Simulation summary

rubidium rhodizonate (RbC$_{3}$O$_{3}$) [C2/m], V$_{\mathrm{Rb}}^{0}$ defect, 28-atom cell by PBEsol+D3 → total magnetization of the cell 0.973 Bohr magnetons, highest spin magnetic moment among all atomic sites 0.059 Bohr magnetons
RhNi$_{4}$CuAl$_{6}$ [Amm2], Cu$_{\mathrm{Ni}}^{0}$ defect (site 2 of 4), 24-atom cell by r²SCAN → DOS within ~0.4 eV of E$_{F}$ 0.359 states/eV per atom
SnSeTe [Pnma] by HSE12s → DOS within ~0.4 eV of E$_{F}$ 0.096 states/eV per atom
WMoS$_{3}$Te [R3m], S$_{\mathrm{Mo}}^{0}$ defect, 24-atom cell by rev-vdW-DF2 → calculated energy of the lowest unoccupied state relative to the highest occupied state 0.000 eV
Pd2In3 [P-3m1], (11-20) surface, 9.1 Å film by PBEsol → specific surface energy 1.00 J m-2
AsSeCl [P3m1] by LDA → harmonic average of the effective mass of holes over crystal directions 0.781 m_0
HfTi4Al2C3 [R-3m], neutral Al vacancy, 40-atom cell, from the pure elements by r2SCAN+SOC (remark: doubtful: it includes the strain energy of another functional's geometry) → energy of formation 2.88 eV
TiPtAl [P6$_{3}$/mmc], V$_{\mathrm{Ti}}^{0}$ defect, 36-atom cell, from the pure elements by PBEsol → energy of formation 1.96 eV
In$_{2}$GaBSb$_{4}$ [Pmm2], Cd$_{\mathrm{In}}$ defect, 1 in 8 by PET-MAD-S 1.6 (machine-learned potential) → ΔE$_{sub}$ 0.28 eV
NbWTe4 [Cm] by rev-vdW-DF2 → volume 25.8 A^3/atom
TaNb$_{3}$P$_{4}$ [P1], V$_{\mathrm{P}}^{0}$ defect (site 3 of 5), 32-atom cell by r²SCAN → mean outward NN displacement Δr around the defect 0.019 Å, largest displacement of a host atom 0.062 Å
InAl$_{2}$B$_{2}$As$_{5}$ [Cm] by HISS → conduction-band effective mass 0.32 m_0
CdHg$_{2}$Zn$_{2}$Te$_{5}$ [R3m] by HSE06 → formation energy per atom -0.46 eV atom⁻¹
TiNb$_{2}$Ru$_{3}$ [P4/mmm], (101) surface, 11.6 Å film by HSE06 (remark: doubtful: it includes the strain energy of another functional's geometry) → specific surface energy 2.55 J m-2
Cs2PtI6 [Fm-3m], neutral Pt interstitial, 36-atom cell by r²SCAN (remark: doubtful: the moment doesn't fit the electron count, so bands are partly filled on this k-mesh) → total magnetization of the cell 1.001 Bohr magnetons, highest spin magnetic moment among all atomic sites 0.184 Bohr magnetons
SrPdNiSb$_{2}$ [P4/nmm], (100) surface, 6.8 Å film by PBEsol → work function φ 3.96 eV
PbCdSnS$_{3}$ [P3m1], S$_{\mathrm{Pb}}^{0}$ defect, 24-atom cell by HSE06 → mean outward NN displacement Δr around the defect 0.212 Å, largest displacement of a host atom 0.631 Å
V$_{7}$Zn [R$\bar{3}$m], Mg$_{\mathrm{Zn}}$ defect, 1 in 4 by HSE03 → DOS within ~0.4 eV of E$_{F}$ 0.865 states/eV per atom
CsAg$_{3}$F$_{6}$ [P1], Ag$_{\mathrm{i}}^{0}$ defect, 30-atom cell, from the pure elements by r²SCAN (remark: doubtful: the cells may be in different spin or electronic states, so their differences needn't come from the stated change) → energy of formation -0.29 eV
Cu3Au-type Pd$_{3}$Sn by r²SCAN → volume 16.0 A^3/atom [experiment: volume = 15.71 Å³/atom (diffraction)]
Zr$_{2}$InAl [P4/mmm] by LDA (remark: doubtful: it includes the strain energy of another functional's geometry) → formation energy per atom -0.44 eV atom⁻¹
Sn2HfF8, neutral F vacancy (site 3 of 3) in a sheet, 33-atom cell, from the pure elements by PBEsol → energy of formation 4.88 eV
Ag2SnTe3 [Fdd2] by PBEsol (remark: without LO-TO splitting) → highest phonon wavenumber at q = 0 (without LO–TO splitting) 188 cm^-1
KRb3CdP2 [R3m] by r2SCAN+D3(BJ) → harmonic average of the effective mass of holes over crystal directions 2.598 m_0
Ti4ZnGe7 [I-4m2], Si substituting for Ge (site 3 of 5), 14.3% Si by r²SCAN → unit-cell parameter a 3.638 Å, c 28.39 Å, mean dopant-site bond length (CN = 8) 2.646 Å, relative change in volume per atom -1.407 %
Hg$_{3}$ZrSe$_{2}$Br$_{6}$ [P2$_{1}$/c], (001) surface, 20.3 Å film by mBEEF (remark: doubtful: it includes the strain energy of another functional's geometry) → specific surface energy 0.19 J m-2
WRuIr$_{2}$O$_{8}$ [Cmm2], V$_{\mathrm{Ir}}^{0}$ defect (site 2 of 2), 24-atom cell by LDA → DOS within ~0.4 eV of E$_{F}$ 0.465 states/eV per atom
TaWS$_{3}$Se [Pm], two-dimensional crystal, 2 layers by r2SCAN+D3(BJ) → cleavage energy 0.50 J m-2
Y$_{2}$SnN [P6$_{3}$/mmc], (11$\bar{2}$0) surface, 8.7 Å film by PET-OMat-S (machine-learned potential) → specific surface energy 0.94 J m-2
Zr$_{4}$Cu$_{3}$AuIn$_{4}$ [P$\bar{4}$3m] by r²SCAN → density ρ 8.132 g/cm3, avg. NN distance r$_{NN}$ 2.705 Å, unit-cell parameter a 6.278 Å, mean Au–neighbor distance (8 nearest neighbors) 2.774 Å, mean Cu–neighbor distance (8 nearest neighbors) 2.700 Å
Zr$_{2}$S$_{3}$Se [C2/m] by HSE03 → calculated band gap 1.21 eV
Ba$_{8}$Ag$_{2}$AsP [C2/m] by rSCAN → DOS within ~0.4 eV of E$_{F}$ 0.968 states/eV per atom